DFT results

## orthorhombic TiSnPb2O6 (space group Pmm2, #25)
DFT (PBE) results
mean atomic volume: 14.9 A^3/atom

## monoclinic ZnMg5O6 (space group C2/m, #12), -3.6% uniaxial strain parallel to [100]
CHGNet 0.3.0 (machine-learned potential) results
mean atomic volume: 9.6 A^3/atom

## monoclinic MgSiO3 (space group C2/m, #12)
DFT (PBE) results
mean atomic volume: 10.4 A^3/atom
measured: MgSiO3 (Pbca): volume = 10.39 Å³/atom (diffraction)

## orthorhombic NbHf2CN2 (space group Imm2, #44)
DFT (PBE) results
mean atomic volume: 11.6 A^3/atom

## orthorhombic InGa2P2As (space group Imm2, #44), -2.4% uniaxial strain parallel to [100]
PET-MAD-S 1.6 (machine-learned potential) results
mean atomic volume: 22.5 A^3/atom

## hexagonal AlB5N6 (space group P-62m, #189)
GFN1-xTB (tight binding) results
mean atomic volume: 10.2 A^3/atom

## CdI2-type MgI2 (space group P-3m1, #164), (0001) plane strained biaxially by -1.2%
vdW-DF2 results
mean atomic volume: 35.8 A^3/atom
measured: unstrained MgI2 (P-3m1): volume = 34.18 Å³/atom (150 K, diffraction)

## orthorhombic Sn2Ni5Pd (space group Pmm2, #25)
MACE-MPA-0 (machine-learned potential) results
mean atomic volume: 13.5 A^3/atom

## RbCuTiN2 (space group P-4m2), -0.8% biaxial strain in the (110) plane
DFT (PBEsol) results
mean atomic volume: 16.2 A^3/atom

## orthorhombic TaNBr (space group Cmmm, #65)
DFT (PBE) results
mean atomic volume: 17.5 A^3/atom

## scheelite-type HfSiO4 (space group I4_1/a, #88)
PET-OMAD-S (machine-learned potential) results
mean atomic volume: 9.6 A^3/atom
measured: HfSiO4 (I41/amd): volume = 10.73 Å³/atom (diffraction)

## monoclinic Ru3Mo3P2 (space group Pm, #6), at a pressure of 2 GPa
DFT (PBEsol) results
mean atomic volume: 13.9 A^3/atom

## monoclinic AlIn3N4 (space group Cm, #8), (001) plane strained biaxially by +0.75%
PET-OMAD-S (machine-learned potential) results
mean atomic volume: 14.2 A^3/atom

## tetragonal Ge2ZrTiO6 (space group I4mm, #107)
SevenNet-l3i5 (machine-learned potential) results
mean atomic volume: 14.5 A^3/atom

## monoclinic NbTaAl2O8 (space group Cm, #8), (010) plane strained biaxially by +2%
MACE-MPA-0 (machine-learned potential) results
mean atomic volume: 12.6 A^3/atom

## ScCo2 (space group Fd-3m)
SevenNet-l3i5 (machine-learned potential) results
mean atomic volume: 13.6 A^3/atom
measured: volume = 13.63 Å³/atom (diffraction)

## tetragonal Hf2Si (space group I4/mcm, #140)
PET-OMat-S (machine-learned potential) results
mean atomic volume: 18.7 A^3/atom

## trigonal Mo2W2SSe7 (space group P3m1, #156)
GFN1-xTB (tight binding) results
remark: doubtful: it relaxed to a cell whose proportions differ from the given one's by over 8%
mean atomic volume: 19.0 A^3/atom

## tetragonal In2Na (space group I4/mmm, #139)
r2SCAN meta-GGA results
mean atomic volume: 26.0 A^3/atom

## tetragonal GeSiS4 (space group I-4, #82), +1.2% uniaxial strain parallel to [110]
RPBE results
mean atomic volume: 26.2 A^3/atom

## HfSSe (space group P3m1), +0.5% biaxial strain in the (0001) plane
PBE+D3(BJ) results
mean atomic volume: 23.0 A^3/atom

## 2H-SiGe, (0001) plane strained biaxially by +4.5%
GFN1-xTB (tight binding) results
mean atomic volume: 24.8 A^3/atom

## orthorhombic GeSi4C (space group Imm2, #44)
PET-OMat-S (machine-learned potential) results
mean atomic volume: 17.3 A^3/atom

## Co4Cu3Al7 (space group P3m1)
MACE-MPA-0 (machine-learned potential) results
mean atomic volume: 13.0 A^3/atom